First-principles data

- PbCdPF in P4/nmm, #129: rVV10 calculated widest DOS gap near the Fermi level EF 0.648 eV, calculated energy gap between occupied and unoccupied states 0.648 eV
- GeSi2N4 in Pm, #6, Al_{Ge} center (site 1 of 2), site fraction 1/4: r2SCAN meta-GGA (remark: doubtful: the moment doesn't fit the electron count, so bands are partly filled on this k-mesh) calculated widest DOS gap near the Fermi level EF 4.324 eV, calculated energy gap between occupied and unoccupied states 0.000 eV
- Ti3N2O3 in Cm, Nb substituting for Ti (site 5 of 6), 16.7% Nb: GGA-PBE calculated widest DOS gap near the Fermi level EF 1.605 eV, calculated energy gap between occupied and unoccupied states 0.000 eV
- MgZn2S3 in P3m1, #156, Zn_{Mg}^{0} center, calculated in a cell of 24 atoms: PBE0 calculated widest DOS gap near the Fermi level EF 4.242 eV, calculated energy gap between occupied and unoccupied states 4.242 eV
- W2S3Se in P3m1, #156, V_{S}^{0} center (site 3 of 3), calculated in a cell of 24 atoms: PBE+D3(BJ) calculated widest DOS gap near the Fermi level EF 0.290 eV, calculated energy gap between occupied and unoccupied states 0.290 eV
- SnGe4STe4 in Cm, neutral Ge-on-Te antisite (site 1 of 4), 30-atom cell: GGA-PBE (remark: doubtful) calculated widest DOS gap near the Fermi level EF 0.576 eV
- TaNbO5 in P2/m, #10: HSEsol calculated widest DOS gap near the Fermi level EF 3.151 eV, calculated energy gap between occupied and unoccupied states 3.151 eV
- phenacite-type germanium nitride, F_{i}^{0} center, calculated in a cell of 28 atoms: DFT-LDA calculated widest DOS gap near the Fermi level EF 1.812 eV, calculated energy gap between occupied and unoccupied states 0.000 eV
- CdZnTe2 in R3m, #160: GGA-PBEsol calculated widest DOS gap near the Fermi level EF 0.720 eV, calculated energy gap between occupied and unoccupied states 0.720 eV
- Sc2GaAlO6 in R3, #146, Zn_{Ga} center, site fraction 1/4: HSEsol calculated widest DOS gap near the Fermi level EF 5.404 eV, calculated energy gap between occupied and unoccupied states 0.000 eV, net μ_spin per cell 1 μ_B, highest spin moment of any atom 0.154 μ_B
- tantalum pentoxide (Ta2O5) in Cmmm, #65: AM05 calculated widest DOS gap near the Fermi level EF 2.172 eV, calculated energy gap between occupied and unoccupied states 2.172 eV [observed: Ta2O5 (phase not stated): band gap 4.2 eV (300 K)]
- strontium hydride bromide (SrHBr) in P4/nmm, #129, V_{Br}^{0} center, calculated in a cell of 24 atoms: GGA-PBEsol calculated widest DOS gap near the Fermi level EF 2.449 eV, calculated energy gap between occupied and unoccupied states 0.390 eV
- SiGe5N8 in Pm, #6, V_{N}^{0} center (site 4 of 8), calculated in a cell of 28 atoms: r2SCAN meta-GGA (remark: doubtful) calculated widest DOS gap near the Fermi level EF 0.715 eV
- GaF3 in R-3c, Hg substituting for Ga, 1 in 8: mBJ calculated widest DOS gap near the Fermi level EF 6.144 eV, calculated energy gap between occupied and unoccupied states 0.000 eV [observed: undoped GaF3 (rhombohedral, R-3c): band gap 9.6 eV]
- chromium trioxide (CrO3) in Ama2, #40, V_{O}^{0} center (site 1 of 3), calculated in a cell of 32 atoms: r2SCAN meta-GGA calculated widest DOS gap near the Fermi level EF 1.095 eV, calculated energy gap between occupied and unoccupied states 0.559 eV [observed: undoped CrO3 (Ama2): optical gap 2.0 eV]
- Ba2ZrTiO6 in Fm-3m, #225, V_{Ba}^{0} center, calculated in a cell of 30 atoms: HSE06 hybrid DFT calculated widest DOS gap near the Fermi level EF 3.331 eV, calculated energy gap between occupied and unoccupied states 0.000 eV, highest spin moment of any atom 0.365 μ_B [observed: undoped Ba2ZrTiO6 (alloy, Pm-3m): band gap 3.3 eV (diffuse reflectance)]
- HfTiO4 in P21212, Nb substituting for Ti, 1 in 4: HSE06 hybrid DFT calculated widest DOS gap near the Fermi level EF 3.462 eV, calculated energy gap between occupied and unoccupied states 0.494 eV, net μ_spin per cell 1 μ_B, highest spin moment of any atom 0.661 μ_B [observed: HfTiO4 (orthorhombic, Pbcn): optical gap 3.42 eV (film, annealed, indirect allowed transition, XPS Hf:Ti 0.38:0.62, optical absorption)]
- In3GaSe3S in P3m1, #156, -3% biaxial strain in the (0001) plane, indexed on the ordered cell: PBE+D3(BJ) calculated widest DOS gap near the Fermi level EF 0.982 eV, calculated energy gap between occupied and unoccupied states 0.982 eV
- GeSiO4 in P21, #4: HSE06@PBE calculated widest DOS gap near the Fermi level EF 5.913 eV, calculated energy gap between occupied and unoccupied states 5.913 eV
- magnesium germanium nitride (MgGeN2) in R-3m, #166: r2SCAN0 calculated widest DOS gap near the Fermi level EF 4.590 eV, calculated energy gap between occupied and unoccupied states 4.590 eV [observed: MgGeN2 (Pna21): band gap 4.28 eV (film, optical transmittance)]
- 2H-tungsten diselenide in P63/mmc, #194: B3LYP calculated widest DOS gap near the Fermi level EF 2.011 eV, calculated energy gap between occupied and unoccupied states 2.011 eV [observed: band gap 1.2 eV (2H, bulk, indirect)]
- rutile (titanium dioxide), Pd_{Ti} center, x_Pd = 12.5%: PBE+U calculated widest DOS gap near the Fermi level EF 0.666 eV, calculated energy gap between occupied and unoccupied states 0.666 eV [observed: undoped TiO2 (rutile, P42/mnm): band gap 3.0 eV]
- defect chalcopyrite zinc thiogallate: GGA-PBE calculated widest DOS gap near the Fermi level EF 2.374 eV, calculated energy gap between occupied and unoccupied states 2.374 eV
- MgPb2S2Se in C2/m: revTPSS calculated widest DOS gap near the Fermi level EF 0.524 eV, calculated energy gap between occupied and unoccupied states 0.524 eV